VCoSi (Pnma, no. 62) | GGA-PBE | electronic DOS in a window of about ±0.4 eV centered on the Fermi energy: 0.802 states/eV per atom
TiHf3Se4Te4 (P3m1, no. 156) | DFT-LDA | electronic DOS in a window of about ±0.4 eV centered on the Fermi energy: 0.291 states/eV per atom
Si2CGe (Cm) | GGA-PBE | electronic DOS in a window of about ±0.4 eV centered on the Fermi energy: 0.182 states/eV per atom
Co3PO7 (R3m), on the lattice of Fe3PO7 | GGA-PBEsol | electronic DOS in a window of about ±0.4 eV centered on the Fermi energy: 0.878 states/eV per atom | DOS spin polarization near E_F: -43.95 % | largest on-site spin moment: 2.824 μ_B
CoNi4Si10 (C2/m, no. 12), +3% [010] uniaxial strain | GGA-PBE | electronic DOS in a window of about ±0.4 eV centered on the Fermi energy: 0.243 states/eV per atom | strain energy: 6.055 meV per atom | stress along the uniaxial loading direction (positive for tension): 4.547 GPa
FeGe2 (Fmmm, no. 69) | GGA-PBE | electronic DOS in a window of about ±0.4 eV centered on the Fermi energy: 0.457 states/eV per atom | largest on-site spin moment: 1.303 μ_B; vs experiment: FeGe2 (tetragonal Al2Cu type, I4/mcm): ordered moment 1.2 μB (for Fe)
Ta5W5N12 (P321, no. 150), [11-20], [1-100] shear strain component = +3% | GGA-PBEsol | electronic DOS in a window of about ±0.4 eV centered on the Fermi energy: 0.331 states/eV per atom | strain energy: 2.386 meV per atom | shear component of the stress tensor: 3.488 GPa
V2WMoS8 (P-6m2, no. 187), (0001) in-plane biaxial strain of +0.75% | RPBE | electronic DOS in a window of about ±0.4 eV centered on the Fermi energy: 0.260 states/eV per atom | DOS spin polarization near E_F: -24.02 % | largest on-site spin moment: 0.739 μ_B
MgMn6Sn6 (P6/mmm, no. 191) | r²SCAN (remark: doubtful: the average over energy may be far from the value at the Fermi level itself, and can even change the other way) | electronic DOS in a window of about ±0.4 eV centered on the Fermi energy: 0.520 states/eV per atom | DOS spin polarization near E_F: -10.68 %
Fe2CrO4 (C2/c, no. 15), at the lattice parameters of Mn2CrO4 | vdW-DF-cx | electronic DOS in a window of about ±0.4 eV centered on the Fermi energy: 0.726 states/eV per atom | DOS spin polarization near E_F: -14.50 % | largest on-site spin moment: 3.587 μ_B
Al3V3N8 (P-6, no. 174), [1-100], [0001] shear strain component = +1.5% | AM05 (remark: doubtful) | electronic DOS in a window of about ±0.4 eV centered on the Fermi energy: 0.164 states/eV per atom
In2AlN2As (Pm), +0.8% biaxial strain in the (010) plane | r²SCAN | electronic DOS in a window of about ±0.4 eV centered on the Fermi energy: 0.109 states/eV per atom
Hf2S2SeTe (Cm), +0.75% shear strain between [010] and [100] | r2SCAN+D3(BJ) (remark: doubtful: the cell may not be fully relaxed) | electronic DOS in a window of about ±0.4 eV centered on the Fermi energy: 0.151 states/eV per atom | strain energy: 0.001 meV per atom | shear component of the stress tensor: 0.097 GPa
FeNbAs2Cl2 (P-6m2, no. 187), antiferromagnetic order between adjacent (10-10) planes | r²SCAN | electronic DOS in a window of about ±0.4 eV centered on the Fermi energy: 0.394 states/eV per atom | largest on-site spin moment: 2.134 μ_B
In2NAs (Cm, no. 8) | GGA-PBEsol | electronic DOS in a window of about ±0.4 eV centered on the Fermi energy: 0.123 states/eV per atom
Re2Se3Te (Pmn21, no. 31) | PBE+D3(BJ) | electronic DOS in a window of about ±0.4 eV centered on the Fermi energy: 0.752 states/eV per atom
Co3Ni2Si10 (R-3m), -3% uniaxial strain along [1-100] | r2SCAN+rVV10 | electronic DOS in a window of about ±0.4 eV centered on the Fermi energy: 0.209 states/eV per atom
tetragonal Tl2Ba2CuO6, +3% [110] uniaxial strain | GGA-PBE | electronic DOS in a window of about ±0.4 eV centered on the Fermi energy: 0.119 states/eV per atom | strain energy: 4.039 meV per atom | stress along the uniaxial loading direction (positive for tension): 2.626 GPa
Cu3CdGe4O8 (Pm, no. 6) | r2SCAN+rVV10 | electronic DOS in a window of about ±0.4 eV centered on the Fermi energy: 0.416 states/eV per atom
Al4HfZrC5 (R3m, no. 160), (0001) in-plane biaxial strain of +1% | optB88-vdW | electronic DOS in a window of about ±0.4 eV centered on the Fermi energy: 0.158 states/eV per atom
FeSb (P63/mmc, no. 194), antiferromagnetic order between adjacent (0001) planes | DFT-LDA | electronic DOS in a window of about ±0.4 eV centered on the Fermi energy: 1.385 states/eV per atom | largest on-site spin moment: 0.000 μ_B
Pt4S2Se3Te3 (P3m1, no. 156) | vdW-DF-cx | electronic DOS in a window of about ±0.4 eV centered on the Fermi energy: 0.347 states/eV per atom
LaNi3 (R-3m, no. 166), -2% [1-100] uniaxial strain | GGA-PBEsol (remark: doubtful) | electronic DOS in a window of about ±0.4 eV centered on the Fermi energy: 0.814 states/eV per atom
Co3NiSi8 (C2/m), +1% uniaxial strain along [010] | GGA-PBEsol | electronic DOS in a window of about ±0.4 eV centered on the Fermi energy: 0.283 states/eV per atom | strain energy: 0.868 meV per atom | stress along the uniaxial loading direction (positive for tension): 2.219 GPa
AuAg2CuIn12 (Pmm2, no. 25), at p = 0.5 GPa | r²SCAN | electronic DOS in a window of about ±0.4 eV centered on the Fermi energy: 0.323 states/eV per atom
NbWAl10 (P312, no. 149), (0001) in-plane biaxial strain of -1.5% | DFT-LDA (remark: doubtful) | electronic DOS in a window of about ±0.4 eV centered on the Fermi energy: 0.298 states/eV per atom
FeGa2Te4 (P-42m, no. 111), (001) biaxial strain, ε_∥ = +2%, ε_⊥ = 0 | DFT-LDA | electronic DOS in a window of about ±0.4 eV centered on the Fermi energy: 0.475 states/eV per atom | largest on-site spin moment: 2.963 μ_B
Hf8C5 (R-3m), on the lattice of Ti8C5 | GGA-PBE | electronic DOS in a window of about ±0.4 eV centered on the Fermi energy: 0.366 states/eV per atom
TiAl3C3 (P63/mmc, no. 194) | r²SCAN (remark: doubtful: the average over energy may be far from the value at the Fermi level itself, and can even change the other way) | electronic DOS in a window of about ±0.4 eV centered on the Fermi energy: 0.214 states/eV per atom
Nb2CN (Pmmm), +1.5% uniaxial strain along [010] | GGA-PBE | electronic DOS in a window of about ±0.4 eV centered on the Fermi energy: 0.429 states/eV per atom | strain energy: 3.006 meV per atom | stress along the uniaxial loading direction (positive for tension): 5.931 GPa
Ti3W3C5 (Cm, no. 8), (001) biaxial strain, ε_∥ = +2.4%, ε_⊥ = 0 | optB88-vdW | electronic DOS in a window of about ±0.4 eV centered on the Fermi energy: 0.385 states/eV per atom
MnPS4 (C2/m, no. 12) | rVV10 | electronic DOS in a window of about ±0.4 eV centered on the Fermi energy: 0.301 states/eV per atom | DOS spin polarization near E_F: 50.04 % | largest on-site spin moment: 3.429 μ_B